Calculated properties

PET-OMat-S (machine-learned potential) run on Si3C2Sn (I-4m2) finished: single-crystal elastic constant C11 = 234.2 GPa, single-crystal elastic constant C12 = 20.97 GPa, single-crystal elastic constant C13 = 42.20 GPa, single-crystal elastic constant C33 = 145.2 GPa, single-crystal elastic constant C44 = -15.83 GPa
SCAN run on Pt2PdRuSi4 (Pm) finished: D(E) averaged from about 0.2 eV below to about 0.2 eV above E_F = 0.245 states/eV per atom
DFT-r2SCAN run on V4Ni2O9F3 (Amm2) finished: maximum local spin moment = 1.640 μ_B
DFT-r2SCAN run on FePt (R-3m) finished: volume = 14.0 Å^3/atom; vs measured: FePt (P4/mmm): volume 13.80 Å³/atom (diffraction)
LDA (VWN) run on Mo2Pt3Pd (Pmm2), -1% (001) biaxial strain finished: D(E) averaged from about 0.2 eV below to about 0.2 eV above E_F = 0.598 states/eV per atom
rev-vdW-DF2 run on PbTi2GeO6 (P4mm) finished: volume = 13.0 Å^3/atom
PET-MAD-S 1.6 (machine-learned potential) run on Zn3S2Se (Cm) finished: volume = 20.6 Å^3/atom
DFT (LDA) run on SiSbCl (P3m1) finished: volume = 24.0 Å^3/atom
MACE-MPA-0 (machine-learned potential) run on Mg5CuO6 (P2/m) finished: lowest Γ-point phonon frequency excluding acoustic modes (imaginary reported as negative) = 89.93 cm⁻¹
HSEsol run on Cr2OSI2 (Pmm2) finished: magnetic moment per atom = 1.00 Bohr magnetons per atom
SevenNet-0+D3(BJ) (machine-learned potential) run on H12CuSiN2O6 (P-1) finished: volume = 6.6 Å^3/atom
vdW-DF-cx run on TiSe2, sheet, isotropic in-plane strain of +1.5% finished: electron work function = 5.50 eV
PBE+D3(BJ) run on Sn2S3Se (P3m1), at 4 GPa (remark: doubtful) finished: static ε_r = 18.5
PBE+D3 run on In2GaAlS6 (P-6m2) (remark: doubtful: it includes the strain energy of another functional's geometry) finished: formation energy from the elements = -0.73 eV atom⁻¹
DFT-PBEsol run on Cd2Zn3Se3Te2 (R3m) finished: volume = 26.9 Å^3/atom
DFT-PBE run on TiAl3 (C2/m) (remark: doubtful: it includes the strain energy of another functional's geometry) finished: formation energy from the elements = -0.15 eV atom⁻¹; vs measured: TiAl3 (DO22, I4/mmm): formation enthalpy -146.4 kJ/mol (298 K)
SevenNet-l3i5+D3(BJ) (machine-learned potential) run on Na2H2OS (Pm) (remark: doubtful: it relaxed to a cell whose proportions differ from the given one's by over 8%) finished: volume = 13.4 Å^3/atom
PET-OMat-S (machine-learned potential) run on stannite-type Cu2ZnGeTe4, under uniaxial strain of +3% in the [001] direction, other dimensions fixed finished: lowest Γ-point phonon frequency excluding acoustic modes (imaginary reported as negative) = 53.04 cm⁻¹
MACE-MPA-0+D3(BJ) (machine-learned potential) run on SnTeO4 (Cmmm) finished: volume = 13.6 Å^3/atom
DFT (LDA) run on SnSiGe2 (P3m1), +1% biaxial strain in the (0001) plane finished: volume = 24.5 Å^3/atom
PET-OMat-S (machine-learned potential) run on Os4CdB4Pb (Cmmm) finished: volume = 13.0 Å^3/atom
PW91 run on Pb4SSe3 (I4/mmm) (remark: doubtful: it includes the strain energy of another functional's geometry) finished: energy relative to the ordered Pmm2 structure = 0.247 meV per atom
DFT-PBEsol run on CdGa2S4 (Fd-3m), ε_[001] = +1.2%, uniaxial (remark: doubtful) finished: m_h* (harmonic average over directions) = 0.667 m₀; vs measured: unstrained CdGa2S4 (I-4): hole mass 0.59 m_e (single crystal, 10 K, analysis of measured exciton spectra)
rev-vdW-DF2 run on h-BN, under uniaxial strain of +1.6% in the [1-100] direction, other dimensions fixed (remark: without LO-TO splitting) finished: highest-frequency Γ mode without LO–TO splitting = 1312 cm⁻¹; vs measured: unstrained BN (hexagonal, P63/mmc): highest zone-centre phonon 1370 cm⁻¹ (Lorentz oscillator parameters from literature infrared data)